Simulation summary

Formula & Symmetry & observed & Functional & Result \\
\hline
monoclinic K2CaP2O6 & C2/m, No. 12 & - & hybrid DFT (HSE06) & theoretical least direct gap 7.22 eV \\
InSiSe3 & P-31m & - & hybrid DFT (HSE06) & theoretical least direct gap 2.10 eV \\
monoclinic ZrMoO5 & C2/c, No. 15 & - & hybrid DFT (HSE06) & theoretical least direct gap 3.68 eV; theoretical band gap with spin-orbit coupling 3.64 eV; density 3.63 g/cm³; energy above competing phases 80 meV/atom \\
monoclinic CuBSeS & Cc, No. 9 & - & r2SCAN+rVV10 & theoretical least direct gap 1.59 eV \\
ZnV2O6 & Pbcn & ZnV2O6 (C2/m): smallest direct gap 2.6 eV (powder, diffuse reflectance) & hybrid DFT (HSE06) & theoretical least direct gap 3.55 eV \\
InAlTe3 & Cc & - & HSEsol & theoretical least direct gap 1.86 eV; theoretical band gap with spin-orbit coupling 1.41 eV; density 5.24 g/cm³; energy above competing phases 1 meV/atom \\
LiMn3Cl8 & C2/m & - & hybrid DFT (HSE06) & theoretical least direct gap 0.91 eV \\
orthorhombic Rb2SnO2 & P2_12_12_1, No. 19 & - & hybrid DFT (HSE06) & theoretical least direct gap 3.02 eV \\
rhombohedral Cd4TeS3 & R3m, No. 160 & - & hybrid DFT (HSE06) & theoretical least direct gap 0.67 eV \\
monoclinic Ba7Mo4O19 & C2/m, No. 12 & - & r2SCANh & theoretical least direct gap 3.41 eV; theoretical band gap with spin-orbit coupling 3.35 eV; density 6.20 g/cm³; energy above competing phases 6 meV/atom \\
Ag2CdSiSe3S & Pc & - & hybrid DFT (HSE06) & theoretical least direct gap 2.06 eV; theoretical band gap with spin-orbit coupling 1.90 eV \\
Mg3Ga2S6 & R3 & - & hybrid DFT (HSE06) & theoretical least direct gap 3.25 eV \\
CuIn2AsTe2 & I-4m2 & - & hybrid DFT (HSE06) & theoretical least direct gap 0.57 eV \\
rhombohedral tellurium(VI) oxide & R-3c, No. 167 & band gap 3.1 eV (reanalysis of a published diffuse reflectance spectrum) & hybrid DFT (HSE06) & theoretical least direct gap 2.66 eV; theoretical band gap with spin-orbit coupling 2.63 eV \\
monoclinic Sc2SiTe4 & C2/m, No. 12 & - & hybrid DFT (HSE06) & theoretical least direct gap 0.99 eV \\
monoclinic Al2Te4O11 & Pc, No. 7 & - & hybrid DFT (HSE06) & theoretical least direct gap 4.19 eV; theoretical band gap with spin-orbit coupling 4.05 eV; density 5.02 g/cm³; energy above competing phases 0 meV/atom \\
monoclinic cobalt diarsenide & P2_1/c, No. 14 & band gap 0.35 eV (thermal gap, approximate) & hybrid DFT (HSE06) & theoretical least direct gap 0.40 eV \\
tetragonal Mg3ZnTe4 & I-42m, No. 121 & - & hybrid DFT (HSE06) & theoretical least direct gap 2.92 eV; density 4.13 g/cm³; energy above competing phases 10 meV/atom \\
monoclinic Zn(SCN)2 & C2/m, No. 12 & - & hybrid DFT (HSE06) & theoretical least direct gap 4.78 eV \\
orthorhombic Cs2SiP2 & Ibam, No. 72 & - & hybrid DFT (HSE06) & theoretical least direct gap 2.46 eV; theoretical band gap with spin-orbit coupling 2.03 eV; density 3.52 g/cm³; energy above competing phases -135 meV/atom \\
rhombohedral Ba3Sr4O7 & R-3m, No. 166 & - & hybrid DFT (HSE06) & theoretical least direct gap 4.06 eV; theoretical band gap with spin-orbit coupling 4.00 eV; density 5.52 g/cm³; energy above competing phases 22 meV/atom \\
monoclinic zirconium tungstate & C2/c, No. 15 & ZrW2O8 (P213): band gap 4.0 eV & hybrid DFT (HSE06) & theoretical least direct gap 5.05 eV \\
rhombohedral Ba2BiNbO6 & R-3, No. 148 & Ba2BiNbO6 (double perovskite, R-3): smallest direct gap 3.24 eV (film, UV-vis transmission and reflection) & hybrid DFT (HSE06) & theoretical least direct gap 3.14 eV \\
triclinic Ag4Hg3Sn2Se9 & P1, No. 1 & - & hybrid DFT (HSE06) & theoretical least direct gap 1.00 eV \\
Cu2HgIn2S5 & C2 & - & hybrid DFT (HSE06) & theoretical least direct gap 0.88 eV; theoretical band gap with spin-orbit coupling 0.87 eV \\
rhombohedral bismuth magnesium titanate & R3, No. 146 & - & DFT (r2SCAN) & theoretical least direct gap 3.22 eV \\
orthorhombic strontium hafnium oxide & Pnma, No. 62 & SrHfO3 (Pnma): band gap 6.1 eV (film, spectroscopic ellipsometry) & hybrid DFT (HSE06) & theoretical least direct gap 5.86 eV \\
CdGa4As4S & R3m & - & hybrid DFT (HSE06) & theoretical least direct gap 1.18 eV; density 5.13 g/cm³; energy above competing phases 9 meV/atom \\
tetragonal Cd4ZnO5 & I-4, No. 82 & Cd0.8Zn0.2O (alloy, Fm-3m): optical gap 2.52 eV (film, Optical gap) & hybrid DFT (HSE06) & theoretical least direct gap 1.14 eV \\
In2Si2O7 & C2/m & - & hybrid DFT (HSE06) & theoretical least direct gap 4.79 eV \\
cubic ZrPdSn & F-43m, No. 216 & - & hybrid DFT (HSE06) & theoretical least direct gap 1.46 eV; theoretical band gap with spin-orbit coupling 0.64 eV \\
orthorhombic La3AsS6 & Cmc2_1, No. 36 & - & hybrid DFT (HSE06) & theoretical least direct gap 2.78 eV \\